DFT results

DFT-r2SCAN predicts that MnSn<sub>9</sub>O<sub>20</sub> [C2/m, #12] has a maximum atom-resolved spin moment of 2.940 μB. DFT-PBEsol predicts that TaNbC<sub>2</sub> [R-3m, #166] (-1.5% uniaxial strain along [1-100]) has a mean transverse strain ε<sub>trans</sub> of 0.382 %. HSE06@PBE gives Ba2SnGeF12 [C2/m] a calculated minimum direct band gap of 7.721 eV. MACE-MPA-0 (machine-learned potential) gives SrPbTiSnS<sub>6</sub> [F-43m, #216] a ΔH<sub>f</sub> of -0.8 eV per atom. DFT-PBEsol predicts that GaAlP2 [R3m] (-2.4% biaxial strain in the (0001) plane) has a lowest q = 0 optical phonon frequency ν<sub>opt</sub> (minus sign if imaginary) of 66.12 cm⁻¹, a ⟨ε<sub>∞</sub>⟩ of 9.338, a polarization-averaged long-wavelength refractive index of 3.056 and a birefringence n<sub>∥</sub> − n<sub>⊥</sub> relative to the optic axis of 0.037. DFT-r2SCAN gives PbSi<sub>7</sub>C<sub>8</sub> [P3m1, #156] (on the lattice of GeSi7C8) an average nearest-neighbour interatomic distance of 1.856 Å and an average distance from the Pb site to its 4 nearest neighbors of 2.116 Å. TPSS predicts that CuAlO<sub>2</sub> [R3m, #160] (at 1.5 GPa) has a calculated energy gap of 0.0 eV. HSE06@PBE predicts that LiZnP [F-43m] (+2% biaxial strain in the (001) plane) has a calculated minimum direct band gap of 2.124 eV. DFT (LDA) gives Al4P3As [Amm2] a calculated minimum direct band gap of 1.297 eV. DFT-PBE predicts that Ba<sub>2</sub>PbO<sub>4</sub> [I4/mmm, #139] (on the lattice of Ba2SnO4) has a calculated energy gap of 1.4 eV. In the lab, unstrained Ba2PbO4 (tetragonal, I4/mmm) shows a band gap of 1.7 eV (powder). vdW-DF-C09 gives Ca<sub>2</sub>SO [P4/mmm, #123] a compression modulus of 74 GPa. HSE06+D3(BJ)-ATM gives MgZnO<sub>2</sub> [P3m1, #156] (at 5 GPa) a calculated energy gap of 3.5 eV. Experimentally, Mg0.5Zn0.5O (alloy) has a band gap of 4.5 eV (film, metastable solid solution). GLLB-SC predicts that monoclinic LiYO<sub>2</sub> [P2<sub>1</sub>/c, #14] (+2.4% biaxial strain in the (001) plane) has an electron effective mass of 0.53 m₀. PBE0 gives hexagonal La<sub>2</sub>O<sub>3</sub> [P-3m1, #164] a calculated energy gap of 6.1 eV. Experiment gives it a band gap of 5.4 eV. MACE-MPA-0 (machine-learned potential) gives Al<sub>2</sub>AsSb [R3m, #160] (-4.5% uniaxial strain along [0001]) a lowest q = 0 optical phonon frequency ν<sub>opt</sub> (minus sign if imaginary) of 54.70 cm⁻¹. rSCAN gives Ti<sub>6</sub>BiSb [P-6m2, #187] an average DOS within approximately ±0.2 eV of the Fermi level of 1.411 states/eV per atom.